{"formula": "Co4NiPdS8", "sg": "F-43m, No. 216", "xc": "DFT (r2SCAN)", "atomic volume [Å^3/atom]": 15}
{"formula": "layered hexagonal AlN", "xc": "DFT-PBEsol", "atomic volume [Å^3/atom]": 10, "observed": "AlN (P63mc): volume = 10.43 Å³/atom (diffraction)"}
{"formula": "HfO8Sn2Zr", "sg": "Pmm2, No. 25", "xc": "DFT-PBEsol", "atomic volume [Å^3/atom]": 20}
{"formula": "AsIn4P2Sb", "sg": "P1, No. 1", "xc": "DFT-PBEsol", "atomic volume [Å^3/atom]": 28}